formula, space group, system, theory, remark, result, measured
TiWVC3, P3m1, -, r²SCAN, -, density of states within about 0.2 eV of the Fermi level 0.463 states/eV per atom, -
Y₂Pt₃Cu, R3̄m, -, OFR2, -, density of states within about 0.2 eV of the Fermi level 0.522 states/eV per atom, -
Sc₃Ni₂Hg, P4/mmm, -, rMS-RPBEl, -, density of states within about 0.2 eV of the Fermi level 0.670 states/eV per atom, -
In₂CoSn, P6₃/mmc, -, BLYP, -, density of states within about 0.2 eV of the Fermi level 0.749 states/eV per atom; spin polarisation near the Fermi level -8.91 %; largest spin moment on one atom 0.602 μB, -
MgScPt, Cmcm, under biaxial strain of -4.5% in the (001) plane, r²SCAN, -, "density of states within about 0.2 eV of the Fermi level 0.588 states/eV per atom; energy relative to the unstrained cell 44.00 meV/atom; mean in-plane stress, positive in tension -8.392 GPa", -
Zr₃V₃SiAs₂, P6̄2m, -, PBEsol+SOC, -, "density of states within about 0.2 eV of the Fermi level 0.695 states/eV per atom; largest spin moment on one atom 1.029 μB; largest orbital moment on one atom, in size 0.019 μB", -
Zr₃Ga₅, Pmmm, at the lattice parameters of Ti₃Ga₅, BLYP, -, density of states within about 0.2 eV of the Fermi level 0.440 states/eV per atom, -
Au₄Ag₂ZnCd, I4/mmm, -, SCAN+rVV10, -, density of states within about 0.2 eV of the Fermi level 0.272 states/eV per atom, -
Li₂Hg₂PSb, R3m, -, HSE06, -, density of states within about 0.2 eV of the Fermi level 0.035 states/eV per atom, -
Ti2VSi3, Amm2, at 4 GPa, mBEEF, -, density of states within about 0.2 eV of the Fermi level 0.519 states/eV per atom, -
Cd2Pb2BiAs3, C2, on the lattice of Cd2Sn2BiAs3, optB88-vdW, -, density of states within about 0.2 eV of the Fermi level 0.103 states/eV per atom, -
B1 HfN, -, uniaxial strain ∥ [111]: +1.6%, PBEsol, -, "density of states within about 0.2 eV of the Fermi level 0.302 states/eV per atom; mean Fermi velocity 10.81 10⁵ m/s; Drude plasma energy (mean over directions) 9.170 eV; Drude plasma energy (in the basal plane) 9.157 eV; Drude plasma energy (along c) 9.197 eV; resistivity times mean free path, ρλ (mean over directions) 6.635 10⁻¹⁶ Ω m²", "HfN (Fm-3m): plasma energy = 8.09 eV (film, 295 K, Drude-Lorentz fit to published optical spectra), plasma energy = 8.01 eV (film, 295 K, Drude-Lorentz fit to published optical spectra), plasma energy = 7.3 eV (film, 295 K, Drude-Lorentz fit to published optical spectra)"
Ti4ZnC2Sb, P-6m2, -, LAK, -, density of states within about 0.2 eV of the Fermi level 0.456 states/eV per atom, -
YCo₂Ge₂, I4/mmm, under biaxial strain of +1.5% in the (001) plane, r²SCAN, -, "density of states within about 0.2 eV of the Fermi level 0.641 states/eV per atom; energy relative to the unstrained cell 5.209 meV/atom; mean in-plane stress, positive in tension 3.284 GPa", -
ZrV₂CN₂, Imm2, at the lattice parameters of ZrNb₂CN₂, SOGGA, -, density of states within about 0.2 eV of the Fermi level 0.716 states/eV per atom, -
TaPdGe, P-62m, -, HSE06, -, density of states within about 0.2 eV of the Fermi level 0.578 states/eV per atom, -
Au4AgIn, C2/m, +1.6% uniaxial strain along [001], r²SCAN, -, "density of states within about 0.2 eV of the Fermi level 0.301 states/eV per atom; energy relative to the unstrained cell 0.702 meV/atom; uniaxial stress, positive in tension 0.412 GPa", -
Zr₃STe₃Se₂, P1, -, HSE06+D3(BJ), -, density of states within about 0.2 eV of the Fermi level 0.038 states/eV per atom, -
Cu₂SiSe₃, Imm2, -, PBEsol, -, density of states within about 0.2 eV of the Fermi level 0.106 states/eV per atom; shear modulus (Hill average) 30.08 GPa; Young's modulus (Hill average) 79.66 GPa; Poisson's ratio (Hill average) 0.324; longitudinal speed of sound in a polycrystal 4.653 km/s; transverse speed of sound in a polycrystal 2.373 km/s, -
SrNiLiGa, R3m, -, PBEsol, -, density of states within about 0.2 eV of the Fermi level 0.657 states/eV per atom; mean Fermi velocity 4.117 10⁵ m/s, -
Ti₂NbMoN₂, Imm2, -, r²SCAN+D3(BJ)+SOC, -, density of states within about 0.2 eV of the Fermi level 0.612 states/eV per atom, -
YZr₃, Pmm2, -, PBEsol, "doubtful: the average over energy may be far from the value at the Fermi level itself, and can even change the other way", density of states within about 0.2 eV of the Fermi level 0.946 states/eV per atom; mean Fermi velocity 2.659 10⁵ m/s, -
TaNi₄Al₅, P4/mmm, -, HSE06, -, density of states within about 0.2 eV of the Fermi level 0.283 states/eV per atom, -
Ta₂MoN₃, R32, -, HISS, -, density of states within about 0.2 eV of the Fermi level 0.295 states/eV per atom, -
Sc₄PSe₃, Pm3̄m, under biaxial strain of -1% in the (111) plane, HSE03, doubtful, density of states within about 0.2 eV of the Fermi level 0.482 states/eV per atom, -
CaIr₂SiGe, I4mm, -, LAK, -, density of states within about 0.2 eV of the Fermi level 0.250 states/eV per atom, -
TiRuAl₂, P4/mmm, -, PBEsol, -, density of states within about 0.2 eV of the Fermi level 0.930 states/eV per atom; mean Fermi velocity 3.118 10⁵ m/s; shear modulus (Hill average) 85.67 GPa; Young's modulus (Hill average) 215.8 GPa; elastic constant C11 257.0 GPa; elastic constant C12 96.75 GPa, -
Pt5GaP, P4/mmm, on the lattice of Pt5SnP, WC, -, density of states within about 0.2 eV of the Fermi level 0.194 states/eV per atom, -
Na3CdF6, R3, -, r²SCAN+SOC, "doubtful: the average over energy may be far from the value at the Fermi level itself, and can even change the other way", density of states within about 0.2 eV of the Fermi level 1.032 states/eV per atom, -
SrRuP, P4/nmm, -2.4% biaxial strain in the (001) plane, LDA+SOC, -, density of states within about 0.2 eV of the Fermi level 0.521 states/eV per atom, -
Rh₃Hg₂Sb, P3̄m1, -, r²SCAN, -, density of states within about 0.2 eV of the Fermi level 0.684 states/eV per atom, -
D1a WNi₄, -, "+2.4% strain along the [110] axis, no transverse cell relaxation", HSE06, -, "density of states within about 0.2 eV of the Fermi level 0.514 states/eV per atom; energy relative to the unstrained cell 7.417 meV/atom; uniaxial stress, positive in tension 8.489 GPa", -